Calculated properties

[GGA-PBEsol] Hf₄Fe₃Pt (P4/mmm, tetragonal): mass density = 14.33 g/cm^3, mean nearest-neighbour distance = 2.706 Å, a = 3.076 Å, lattice constant c = 13.18 Å, ⟨d⟩ from the Pt site to its 14 NNs = 3.012 Å
[r²SCAN] Cd₃PbSe₂Te₂ (Fmm2, orthorhombic): mass density = 5.817 g/cm^3, mean nearest-neighbour distance = 2.742 Å, a = 8.930 Å, cell parameter along the b axis = 9.819 Å, lattice constant c = 12.47 Å, ⟨d⟩ from the Cd site to its 6 NNs = 3.285 Å
[HSE] Zn₃Pb₅S₈ (Pm, monoclinic): mass density = 5.706 g/cm^3, mean nearest-neighbour distance = 2.496 Å, a = 8.516 Å, cell parameter along the b axis = 3.982 Å, lattice constant c = 13.44 Å, cell angle beta (conventional cell) = 108.1 deg
[GGA-PBEsol] B2 iron rhodium: mass density = 10.11 g/cm^3, mean nearest-neighbour distance = 2.568 Å, a = 2.966 Å, d_avg (Fe site to first-shell neighbours) = 2.685 Å [experimental value: a = 2.986 Å (295 K)]
[r²SCAN] V₇Ag (I4/mmm, tetragonal): mass density = 7.021 g/cm^3, mean nearest-neighbour distance = 2.556 Å, a = 4.246 Å, lattice constant c = 12.19 Å, ⟨d⟩ from the Ag site to its 8 NNs = 2.670 Å
[r²SCAN] Ti2NbMo5 (P42/mmc): mass density = 8.735 g/cm^3, mean nearest-neighbour distance = 2.741 Å, a = 6.334 Å, lattice constant c = 6.335 Å
[HSE] Ca2GaNbO6 (I4/m): mass density = 4.879 g/cm^3, mean nearest-neighbour distance = 2.057 Å, a = 5.428 Å, lattice constant c = 7.826 Å, ⟨d⟩ from the Ca site to its 12 NNs = 2.745 Å
[r²SCAN] AgGaTe₂ (silver gallium ditelluride) (I4/mcm, tetragonal): mass density = 6.721 g/cm^3, mean nearest-neighbour distance = 2.811 Å, a = 8.029 Å, lattice constant c = 6.636 Å, ⟨d⟩ from the Ag site to its 10 NNs = 3.367 Å [experimental value: AgGaTe2 (chalcopyrite, I-42d): density = 6.05 g/cm³ (X-ray)]
[GGA-PBEsol] FePd₄Si₂ (R3̄m, rhombohedral): mass density = 9.123 g/cm^3, mean nearest-neighbour distance = 2.464 Å, a = 4.119 Å, lattice constant c = 19.98 Å, d_avg (Pd site to first-shell neighbours) = 2.720 Å
[r²SCAN] Sc2Cu2Al (P4/mbm): mass density = 4.754 g/cm^3, mean nearest-neighbour distance = 2.608 Å, a = 6.965 Å, lattice constant c = 3.513 Å, ⟨d⟩ from the Al site to its 14 NNs = 3.071 Å
[r²SCAN] HfTaSiGe (P21/m): mass density = 11.51 g/cm^3, mean nearest-neighbour distance = 2.568 Å, a = 5.142 Å, cell parameter along the b axis = 3.745 Å, lattice constant c = 7.323 Å, cell angle beta (conventional cell) = 109.6 deg
[r²SCAN] TiTaNiSi₅ (P4/mmm, tetragonal): mass density = 6.571 g/cm^3, mean nearest-neighbour distance = 2.592 Å, a = 3.665 Å, lattice constant c = 8.050 Å, ⟨d⟩ from the Si site to its 12 NNs = 2.694 Å
[GGA-PBEsol] KO₄Cl (P4₂/nmc, tetragonal): mass density = 2.395 g/cm^3, mean nearest-neighbour distance = 1.701 Å, a = 5.235 Å, lattice constant c = 7.008 Å, ⟨d⟩ from the K site to its 12 NNs = 3.038 Å [experimental value: KO4Cl (Pnma): density = 2520 kg/m³, or 2.52 g/cm³ (298 K)]
[HSE] Bi₃O₄At (P4/mmm, tetragonal): mass density = 9.557 g/cm^3, mean nearest-neighbour distance = 2.460 Å, a = 3.977 Å, lattice constant c = 9.896 Å, d_avg (Bi site to first-shell neighbours) = 2.361 Å
[r²SCAN] Ag2ZnSc2S5 (Cm): mass density = 3.805 g/cm^3, mean nearest-neighbour distance = 2.412 Å, a = 20.97 Å, cell parameter along the b axis = 4.033 Å, lattice constant c = 5.698 Å, cell angle beta (conventional cell) = 105.8 deg
[r²SCAN] CuRu₄Ni₃ (P2/m, monoclinic): mass density = 10.85 g/cm^3, mean nearest-neighbour distance = 2.542 Å, a = 4.514 Å, cell parameter along the b axis = 2.599 Å, lattice constant c = 8.510 Å, cell angle beta (conventional cell) = 99.14 deg
[GGA-PBEsol] Sn3GeTe4 (P2/c): mass density = 6.561 g/cm^3, mean nearest-neighbour distance = 3.043 Å, a = 7.605 Å, cell parameter along the b axis = 8.743 Å, lattice constant c = 7.580 Å, cell angle beta (conventional cell) = 109.4 deg
[GGA-PBEsol] Yb₄SiSe₃ (I4/mmm, tetragonal): mass density = 8.467 g/cm^3, mean nearest-neighbour distance = 2.859 Å, a = 5.719 Å, lattice constant c = 11.48 Å, ⟨d⟩ from the Yb site to its 6 NNs = 2.863 Å
[r²SCAN] ordered HfZrMo₀.₇₅W₀.₂₅Ir (P4̄3m, cubic), (001) biaxial strain, ε = +1.5%: mass density = 13.34 g/cm^3, mean nearest-neighbour distance = 2.860 Å, minimum first-shell distance around Mo = 2.860 Å, longest Mo–X distance (X = first-shell neighbor) = 2.862 Å, strain along the (001) plane normal = -1.010 %
[r²SCAN] SrPtGa₆ (P4/mmm, tetragonal): mass density = 7.505 g/cm^3, mean nearest-neighbour distance = 2.649 Å, a = 4.377 Å, lattice constant c = 8.095 Å, d_avg (Ga site to first-shell neighbours) = 2.783 Å
[r²SCAN] TaRu₃ (Pm3̄m, cubic): mass density = 13.85 g/cm^3, mean nearest-neighbour distance = 2.738 Å, a = 3.872 Å, ⟨d⟩ from the Ta site to its 12 NNs = 2.738 Å
[r²SCAN] MoZn₂ (Cmcm, orthorhombic): mass density = 8.628 g/cm^3, mean nearest-neighbour distance = 2.581 Å, a = 9.638 Å, cell parameter along the b axis = 4.328 Å, lattice constant c = 4.184 Å, ⟨d⟩ from the Zn site to its 12 NNs = 2.761 Å
[r²SCAN] ordered Cs₂.₅K₀.₅As (P6̄m2, hexagonal): mass density = 3.781 g/cm^3, mean nearest-neighbour distance = 3.676 Å, a = 6.160 Å, lattice constant c = 11.40 Å, ⟨d⟩ from the As site to its 11 NNs = 3.861 Å
[r²SCAN] SrCaAsN (Cmcm, orthorhombic): mass density = 4.132 g/cm^3, mean nearest-neighbour distance = 2.512 Å, a = 3.900 Å, cell parameter along the b axis = 19.05 Å, lattice constant c = 4.688 Å, ⟨d⟩ from the As site to its 2 NNs = 2.648 Å